Simulation summary

## ordered GaSe₀.₅S₀.₅ (space group P6₃mc, hexagonal), +2% uniaxial deformation along [11̄00]
PBE+D3(BJ) results
remark: without LO-TO splitting
highest-frequency Γ mode without LO–TO splitting: 329 cm⁻¹
measured: unstrained GaSe0.5S0.5 (alloy, layered hexagonal, P63/mmc): highest zone-centre phonon = 340 cm⁻¹ (Raman spectroscopy)

## Al2GeSiO7 (space group Cm)
rigid-ion Morse (force field) results
remark: without LO-TO splitting
highest-frequency Γ mode without LO–TO splitting: 1054 cm⁻¹

## ordered W₀.₅Mo₀.₅O₃ (space group Fm3̄m, cubic)
PBEsol+U results
remark: without LO-TO splitting
highest-frequency Γ mode without LO–TO splitting: 1024 cm⁻¹

## w-boron nitride (space group P6₃mc, hexagonal), (0001)-plane biaxial strain: +2.4%, cell clamped out of plane
PET-OMAD-S (machine-learned potential) results
remark: without LO-TO splitting
highest-frequency Γ mode without LO–TO splitting: 1080 cm⁻¹
measured: unstrained BN (hexagonal, AA' stacking, P63/mmc): highest zone-centre phonon = 1366 cm⁻¹ (Raman spectroscopy)

## A7 elemental antimony, (0001) plane strained biaxially by -0.5%
DFT (PBE) results
remark: without LO-TO splitting
highest-frequency Γ mode without LO–TO splitting: 153 cm⁻¹
measured: unstrained Sb (A7 (Sb-I), R-3m): highest zone-centre phonon = 149.8 cm⁻¹ (300 K, Raman spectroscopy)

## ordered InTe₀.₆S₀.₄ (space group I4/mmm, tetragonal)
PET-MAD-S 1.6 (machine-learned potential) results
remark: without LO-TO splitting
highest-frequency Γ mode without LO–TO splitting: 198 cm⁻¹

## cubic lanthanum aluminium oxide, (001)-plane biaxial strain: +2.4%, cell clamped out of plane
CHGNet 0.3.0 (machine-learned potential) results
remark: without LO-TO splitting
highest-frequency Γ mode without LO–TO splitting: 610 cm⁻¹

## ordered PbTe₀.₅S₀.₅ (space group P4/mmm, tetragonal), sheared by +1.8% between the [110] and [001] axes
PET-OMAD-S (machine-learned potential) results
remark: without LO-TO splitting
highest-frequency Γ mode without LO–TO splitting: 97 cm⁻¹